Task: estimate the GGA-PBEsol result for Al6P4AsSb [P3m1, No. 156].
Answer: compression modulus 77 GPa

Q: What does LDA give for MgZn4O5 [I4/mmm, No. 139]?
A: The calculated min. direct gap is 2.456 eV.
Measurements on Zn0.8Mg0.2O (alloy, Fm-3m) find a smallest direct gap of 4.73 eV (film, abstract says band gap).

Task: estimate the EAM (force field) result for MoPd3 [R-3m] (+6.75% shear strain between [1-100] and [11-20]).
Answer: softest optical mode frequency at q = 0 (negative if unstable) 50.78 cm^-1

Task: estimate the vdW-DF2 result for SnPtS3Te [Pm, No. 6].
Answer: volume 25.9 Å^3/atom

Q: What does WC give for alpha-tin(II) sulfide [Pnma, No. 62] (at 4.5 GPa)?
A: The calculated bandgap is 0.46 eV.
Experimentally, SnS (orthorhombic, Pnma) at ambient pressure has a band gap of 1.07 eV (ceramic).

Q: What does rVV10 give for Cd2MnI5Cl [Cm, No. 8] (-3% uniaxial strain along [100])?
A: The volume is 33.8 Å^3/atom.

Q: What does PET-OMAD-S (machine-learned potential) give for KIn2 [Imma, No. 74]?
A: The volume is 30.6 Å^3/atom.

Task: estimate the MACE-MPA-0 (machine-learned potential) result for Ta4WRu [P4/mmm, No. 123].
Answer: enthalpy of formation -0.22 eV/atom

Task: estimate the GGA-PBEsol result for Sr2Cu2InSi [P4mm, No. 99].
Answer: density of states N(E) averaged over approximately EF ± 0.2 eV 0.514 states/eV per atom, shear modulus (VRH average) 23.15 GPa, modulus of elasticity (Hill average) 59.59 GPa, stiffness matrix element C11 111.5 GPa, stiffness matrix element C12 16.85 GPa and stiffness matrix element C13 28.29 GPa

Task: estimate the optB86b-vdW result for PbSiGe6 [I-4, No. 82] (+3% biaxial strain in the (001) plane, other dimensions held).
Answer: density of states N(E) averaged over approximately EF ± 0.2 eV 0.079 states/eV per atom, ΔE vs. the undeformed cell 16.84 meV/atom and average in-plane stress (σxx + σyy)/2 (tensile > 0) 3.309 GPa

Task: estimate the vdW-DF2 result for Sn4SSeTe2 [R-3m, No. 166] (remark: without LO-TO splitting).
Answer: maximum zone-center phonon frequency (no LO-TO splitting) 168 cm^-1

Task: estimate the MACE-MPA-0+D3(BJ) (machine-learned potential) result for CsRb2ReO4 [I-4, No. 82] (remark: without LO-TO splitting).
Answer: maximum zone-center phonon frequency (no LO-TO splitting) 795 cm^-1

Task: estimate the LAK result for InBiTe2 [R3m, No. 160] (remark: doubtful: it includes the strain energy of another functional's geometry).
Answer: enthalpy of formation -0.21 eV/atom

Q: What does r²SCAN give for In4GaAsSb4 [Imm2] (at 6 GPa) (remark: without LO-TO splitting)?
A: The maximum zone-center phonon frequency (no LO-TO splitting) is 233 cm^-1.

Q: What does MACE-MPA-0+D3(BJ) (machine-learned potential) give for MgCdPt2O6 [R3]?
A: The enthalpy of formation is -1.16 eV/atom.

Task: estimate the r²SCAN result for CsLi5Bi2 [P3m1, No. 156].
Answer: softest optical mode frequency at q = 0 (negative if unstable) 22.93 cm^-1